| Formula | Space group | Case | Method | Remark | Result | experiment |
|---|---|---|---|---|---|---|
| Co2NiGe | Fm-3m | (110) surface, 5.9 Å film | DFT (PBEsol) | - | spin polarization P close to the Fermi level -49.80 %; highest spin magnetic moment among all atomic sites 1.049 μ_B | - |
| bcc elemental sodium | - | - | DFT (PBE) | - | volume 36.5 Å³/atom | volume 39.49 Å³/atom (293 K, diffraction) |
| PbSnS2 | Amm2 | (010) surface, 6.1 Å film | DFT (r2SCAN) | - | ionisation energy 4.91 eV | - |
| RuTe₂ (ruthenium ditelluride) | - | (010) thin film, t ≈ 13 Å, outermost Te atoms replaced with Se | hybrid DFT (HSE06) | - | CBM depth below vacuum 4.52 eV | - |
| Ti₄Sb₃ | I4̄3d, cubic | - | optB88-vdW | - | density of states within about 0.4 eV of the Fermi energy 0.931 states/eV per atom | - |
| TaSn2S3Se3 | - | neutral Se vacancy (site 1 of 3) in a sheet, 27-atom cell, from the pure elements | DFT (r2SCAN) | doubtful: it includes the strain energy of another functional's geometry | formation energy 1.49 eV | - |
| C40 chromium disilicide | - | point defect Re_Cr, 1/9 substitution | mBJ | - | total spin moment m_s of the cell 0.949 μ_B; highest spin magnetic moment among all atomic sites 0.344 μ_B | - |
| Al3PAs2 | P3m1 | (11-20) surface, 9.9 Å film | DFT (PBE) | - | ionisation energy 5.43 eV | - |
| chalcopyrite zinc tin diphosphide(110) slab | - | film 6.0 angstroms in thickness | HSE06@PBE | - | computed E_g (direct) 1.022 eV | bulk ZnSnP2 (chalcopyrite, I-42d): band gap 1.45 eV |
| rock salt yttrium monobismuthide(001) slab | - | film 15.8 angstroms in thickness | RPBE | - | computed VBM–CBM gap 0.00 eV | bulk YBi (Fm-3m): band gap 0 eV (metallic, no gap) |
| Si3Ge2Sn | P3m1 | - | DFT (PBEsol) | - | lattice parameter a 4.027 angstrom; lattice constant c 19.78 angstrom | - |
| Ga₃AlP₂As₂(010) slab | Cm, monoclinic | film 3.9 angstroms in thickness | DFT (PBEsol) | - | CBM depth below vacuum 3.79 eV | - |
| In₅As₃Sb₂ | Cm, monoclinic | - | DFT (PBE) | - | lattice parameter a 14.91 angstrom; b lattice parameter 4.510 angstrom; lattice constant c 11.03 angstrom; density ρ 5.365 g cm⁻³; mean nearest-neighbour distance 2.719 angstrom; β (conventional cell) 119.6 degrees | - |
| MoWO₆ | P4mm, tetragonal | point defect Mo_W⁰, 32-atom supercell, referenced to the pure elements | DFT (PBEsol) | - | formation energy 0.82 eV | - |
| NbW₂Mo₂ | I4mm, tetragonal | - | PET-MAD-S 1.6 (machine-learned potential) | - | elastic constant C44 80.58 GPa | - |
| InGaSe₂ | P3̄m1, trigonal | two-dimensional crystal, 1 monolayer | PBE0@PBE | - | computed VBM–CBM gap 3.04 eV | - |